## Sc2GaAlO6 (space group P-6m2)
r2SCAN meta-GGA results
cell volume per atom: 11 Å^3/atom

## Ag2AuAl (space group P3m1, #156), at 2.5 GPa
BLYP results
remark: doubtful
average v_F: 10.01 10⁵ m/s

## tetragonal MgF2, at 5 GPa
r2SCAN meta-GGA results
T_m: 1821 K
experiment: MgF2 (P42/mnm) at ambient pressure: melting point 1528 K (polycrystal, hot-pressed)

## Hg2Ga2SSe3, sheet
DFT (PBE) results
DOS near E_F (about ±0.2 eV): 0.537 states/eV per atom

## Li2PdSe2 (space group Immm, #71)
r²SCAN0 results
calculated E_g: 2.1 eV

## Ti6Mn6B (space group Fd-3m, #227)
DFT (PBE) results
maximum local spin moment: 1.300 Bohr magnetons

## PbO, ultrathin sheet, isotropic in-plane strain of +1%
PW91 results
CBM depth below vacuum: 2.1 eV

## RbLaV2O7 (space group P4/mmm, #123)
PBE+U results
ΔE_f: -2.8 eV/atom

## PdTe2, ultrathin sheet
DFT (PBEsol) results
remark: doubtful
hole conductivity effective mass (directional harmonic mean): 1.128 m_e

## Hf2CSi (space group Pmmn, #59), at 3 GPa
PET-OMat-S (machine-learned potential) results
cell volume per atom: 15 Å^3/atom

## MnFe6Pt (space group P4/mmm, #123), +1% [110] uniaxial strain, lateral dimensions fixed
DFT (PBEsol) results
calculated E_g: 0.0 eV

## Cd6S5Te (space group P3m1)
AM05 results
calculated E_g: 0.0 eV

## moissanite-6H (SiC)
r2SCAN meta-GGA results
remark: doubtful: it includes the strain energy of another functional's geometry
ΔE_f: -0.4 eV/atom
experiment: formation enthalpy -65.2 kJ/mol (6H, 298 K)

## B1 NaH, (001) in-plane biaxial strain of -0.75%
HSE06@PBE results
calculated lowest direct bandgap: 5.839 eV

## covellite CuS (space group P6_3/mmc, #194), at 2.5 GPa
DFT (PBEsol) results
DOS near E_F (about ±0.4 eV): 0.286 states/eV per atom

## Hf2ZrC3 (space group P-3m1, #164)
DFT (PBEsol) results
crystal density: 10.82 g/cm³
mean nearest-neighbour distance: 2.309 angstrom
lattice parameter a: 3.272 angstrom
lattice parameter c: 8.013 angstrom
average Zr-site bond length (6 nearest neighbors): 2.328 angstrom

## GeSiAs2O (space group Cc, #9)
DFT (PBEsol) results
calculated E_g: 0.7 eV

## TaNbO5 (space group P2_1/m, #11), -2.4% uniaxial deformation along [010]
PET-OMat-S (machine-learned potential) results
cell volume per atom: 14 Å^3/atom

## ordered In1.5Al0.5O3 (space group R3, #146), -2.4% uniaxial deformation along [0001]
DFT (PBEsol) results
electron effective mass m*: 0.19 m_e

## GeSiCSn (space group P3m1, #156), at 4 GPa
DFT (PBEsol) results
remark: doubtful: the average over energy may be far from the value at the Fermi level itself, and can even change the other way
DOS near E_F (about ±0.4 eV): 0.199 states/eV per atom

## LiBiHf2O6 (space group P4/mmm, #123)
DFT (PBE) results
ΔE_f: -2.5 eV/atom

## Sn2GePb (space group P3m1), -1% uniaxial strain along [0001]
DFT (PBEsol) results
mean ε_trans: 0.268 %

## Sb2S3 (space group C2/m)
PBE+D3 results
cell volume per atom: 25 Å^3/atom
experiment: Sb2S3 (Pnma): volume 24.38 Å³/atom (293 K, diffraction)

## ordered Al0.8Ga0.2N (space group R3m, #160)
DFT-LDA results
calculated lowest direct bandgap: 3.417 eV